Computed values

According to DD-RSH-CAM, PbGeSO6 (space group P312) has a theoretical minimum direct energy gap of 5.802 eV.
At the r²SCAN+D3(BJ) level, RbAg₂PS₄ (space group I4̄2m) shows a theoretical minimum direct energy gap of 2.076 eV.
According to SCAN+rVV10, TeAsBr (space group P3m1) has a theoretical minimum direct energy gap of 1.175 eV.
At the PBEsol0 level, gallium arsenate (GaAsO₄) (space group P2₁/c) (in the ScAsO₄ lattice) shows a theoretical minimum direct energy gap of 2.430 eV.
According to HSE06 hybrid DFT, InB₃N₄ (space group R3m) has a theoretical minimum direct energy gap of 1.096 eV.
According to GW (G0W0@HSE06), BaCdAsF (space group P4/nmm) (+1.5% [001] uniaxial strain) has a theoretical minimum direct energy gap of 2.017 eV.
At the HSE06 hybrid DFT level, Ba₃Y₄O₉ (space group R3) ((101̄0) in-plane biaxial strain of +1%) shows a theoretical minimum direct energy gap of 4.903 eV. Experiment gives unstrained Ba3Y4O9 (R3) a band gap of 5.59 eV (powder, diffuse reflectance).
At the DFT (PBEsol) level, AlAsSSe₃ (space group P1) (+0.8% [010] uniaxial strain) shows a theoretical minimum direct energy gap of 0.951 eV.
At the DD-RSH-CAM level, PbH₃BrClF (space group Pnma) (under 1 GPa) shows a theoretical minimum direct energy gap of 5.710 eV.
At the revM06 level, C₁₀H₁₀Cl₂N₂Pd (space group C2/m) shows a theoretical minimum direct energy gap of 5.892 eV.
At the HSE06 hybrid DFT level, gallium niobate (GaNbO₄) (space group C2/m) (+1.5% [100] uniaxial strain) shows a theoretical minimum direct energy gap of 5.546 eV, an energy relative to the unstrained structure of 1.420 meV atom⁻¹ and a uniaxial stress (+ tensile, − compressive) of 2.462 GPa.
According to DFT (PBEsol), Ga3In4BN8 (space group P3m1) has a theoretical minimum direct energy gap of 0.196 eV.
At the vdW-DF3-opt2 level, CH4N2O (space group P21212) shows a theoretical minimum direct energy gap of 5.247 eV.
At the HSE06 hybrid DFT level, In₂Al₄As₅Sb (space group P3m1) (in the In₂Al₄P₅Sb lattice) shows a theoretical minimum direct energy gap of 1.601 eV.
At the CAM-B3LYP level, C₆H₄INO (space group P2₁) shows a theoretical minimum direct energy gap of 5.575 eV.
At the HSE06 hybrid DFT level, hexagonal Al₄SiC₄ (uniaxial ε_[0001] = +2%, ε⊥ = 0) shows a theoretical minimum direct energy gap of 2.699 eV, an energy relative to the unstrained structure of 5.384 meV atom⁻¹ and a uniaxial stress (+ tensile, − compressive) of 7.572 GPa. As measured, unstrained Al4SiC4 (hexagonal wurtzite-type Al4SiC4, P63mc) has a smallest direct gap of 3.2 eV (phase modulated spectroscopic ellipsometry).
According to HSE06 hybrid DFT, strontium zirconate (SrZrO₃) (space group Pnma) (-1.2% [100] uniaxial strain) has a theoretical minimum direct energy gap of 5.351 eV, an energy relative to the unstrained structure of 1.378 meV atom⁻¹ and a uniaxial stress (+ tensile, − compressive) of -2.656 GPa.
According to M08-HX, B₆P₅As (space group Cm) has a theoretical minimum direct energy gap of 4.251 eV.
According to HSE06 hybrid DFT, barium squarate (BaC₄O₄) (space group I4₁/amd) has a theoretical minimum direct energy gap of 5.673 eV.
According to DFT-LDA, NaScW₂O₈ (space group P3̄m1) (in the NaAlW₂O₈ lattice) has a theoretical minimum direct energy gap of 4.124 eV.
According to GW (G0W0@PBE), SrAgAuSiTe₃Se (space group P1) has a theoretical minimum direct energy gap of 1.278 eV.
According to HSEsol, Zn2Si2As3Sb (space group C2) has a theoretical minimum direct energy gap of 1.313 eV and a hole eff. mass (directional harmonic avg.) of 0.175 m_0.
According to HSE06 hybrid DFT, ordered IrBiTe₀.₂₅S₀.₇₅ (space group R3) has a theoretical minimum direct energy gap of 1.488 eV and a 50th-percentile optical transition energy of 3.699 eV.
At the HLE17 level, Ba3CaSn2O8 (space group P-3m1) shows a theoretical minimum direct energy gap of 3.913 eV.
According to WC, Pb₂LiCuS₂F₂ (space group P4̄m2) (-3.6% (001) biaxial strain, out-of-plane dimension fixed) has a theoretical minimum direct energy gap of 1.536 eV.
According to HSE06 hybrid DFT, RbMgAuTe2 (space group Cmme) has a theoretical minimum direct energy gap of 3.073 eV.
At the r2SCAN meta-GGA level, Cu₂HgSiSeTe₃ (space group Cm) ((100) in-plane biaxial strain of +3%) (remark: doubtful: the gap is so narrow that the bands may be crossed or inverted) shows a theoretical minimum direct energy gap of 0.155 eV.
According to HSE06+D3, CH2As4 (space group P1) has a theoretical minimum direct energy gap of 1.959 eV and a hole eff. mass (directional harmonic avg.) of 0.990 m_0.
At the HSE06+D3 level, ordered BCl₁.₅I₁.₅ (space group P6̄) shows a theoretical minimum direct energy gap of 4.080 eV.
According to DD-r²SCANH, Al₃B₃N₃SbP₂ (space group P31m) has a theoretical minimum direct energy gap of 1.461 eV and a 50th-percentile optical transition energy of 6.561 eV.
According to HSE06 hybrid DFT, Ag₃GeF₇ (space group R3m) (-1.5% [112̄0] uniaxial strain) has a theoretical minimum direct energy gap of 2.719 eV.
At the SCAN level, AuRhGeS4 (space group Imma) shows a theoretical minimum direct energy gap of 0.817 eV.